Simulation summary

According to r²SCAN, orthorhombic Be1 P2 Si1 (Pmc2_1) has a calculated smallest valence-to-conduction band separation at the same k-point of 1.46 eV.

At the HSE level, MgSnO2F2 (Pmma) shows a calculated smallest valence-to-conduction band separation at the same k-point of 3.97 eV.

According to r2SCAN+rVV10, Ba(IO3)2·H2O (P-1) has a calculated smallest valence-to-conduction band separation at the same k-point of 4.20 eV.

At the HSE level, triclinic C12H14BN (P1) shows a calculated smallest valence-to-conduction band separation at the same k-point of 2.18 eV.

At the HSE level, ZnGaAlHfN4 (I-4) shows a calculated smallest valence-to-conduction band separation at the same k-point of 4.19 eV, a calculated density of 6.79 g/cm³ and an energy above the convex hull of competing phases of 95 meV atom⁻¹.

According to HSE, cubic Na2 S3 Sn2 (I2_13) has a calculated smallest valence-to-conduction band separation at the same k-point of 1.62 eV.

According to r2SCAN+rVV10, orthorhombic Al1 Sb1 Se3 (Cmc2_1) has a calculated smallest valence-to-conduction band separation at the same k-point of 1.77 eV.

At the HSE level, zinc-blende Sn0.5Si0.5 shows a calculated smallest valence-to-conduction band separation at the same k-point of 1.32 eV, a calculated fundamental gap including spin–orbit effects of 0.97 eV, a calculated density of 4.49 g/cm³ and an energy above the convex hull of competing phases of 146 meV atom⁻¹.

According to HSE, cubic Al1 Ca1 La1 O6 Si1 (F-43m) has a calculated smallest valence-to-conduction band separation at the same k-point of 5.92 eV.

According to HSE, triclinic F12 H2 Na2 O2 P2 (P-1) has a calculated smallest valence-to-conduction band separation at the same k-point of 6.97 eV.

According to HSE, ZrW2O8 (C2/c) has a calculated smallest valence-to-conduction band separation at the same k-point of 4.61 eV. In experiments on ZrW2O8 (P213), the band gap is 4.0 eV.

At the HSE level, CdV4O11 (Cmcm) shows a calculated smallest valence-to-conduction band separation at the same k-point of 3.70 eV.

According to HSE, tetragonal O5 S2 Sn2 Y2 (I4/mmm) has a calculated smallest valence-to-conduction band separation at the same k-point of 1.99 eV.

At the HSE level, orthorhombic Ag2 Hg1 S4 Ti1 (Pmn2_1) shows a calculated smallest valence-to-conduction band separation at the same k-point of 2.01 eV.

At the HSE level, tetragonal Mg2 Si1 Te4 (I-4) shows a calculated smallest valence-to-conduction band separation at the same k-point of 2.31 eV.

According to HSE, tetragonal ordered Sr0.5Ca0.5CoN (P4/mmm) has a calculated smallest valence-to-conduction band separation at the same k-point of 0.81 eV.